Calculated properties

When anticotunnite Li2O (+1.5% uniaxial deformation along [001]) is calculated with mBJ, the computed electronic band gap is 7.97 eV. Measurements on unstrained Li2O (Fm-3m) find a band gap of 8.0 eV.
When Cd2CrAl3O8 (space group R-3m, rhombohedral) (strained +1.12% in shear between [11-20] and [0001]) is calculated with HSE06, the computed electronic band gap is 4.11 eV.
We ran r2SCAN on Fe2IrRh3Pt3 (space group Cm) (+1.5% biaxial strain in the (010) plane) (remark: not the ground state) and found that its computed electronic band gap is 0.00 eV.
When TlCrF6 (space group R-3) is calculated with PBEsol, the computed electronic band gap is 0.47 eV.
When BaSrCo4P8 (space group P4/mmm, tetragonal) ((001) in-plane biaxial strain of +2%) is calculated with LDA, the computed electronic band gap is 0.00 eV.
We ran LDA on β-BaB2O4 (-1% uniaxial deformation along [0001]) and found that its computed electronic band gap is 4.71 eV. Measurements on unstrained BaB2O4 (R3c) find a band gap of 6.2 eV (direct).
We ran GLLB-SC on Na3AuTe2 (space group I4_132, cubic) (+2.4% uniaxial deformation along [111]) and found that its computed electronic band gap is 3.81 eV.
When stannite Cu2CdSnTe4 (+3% [110] uniaxial strain, lateral dimensions fixed) is calculated with HSE06, the computed electronic band gap is 0.52 eV.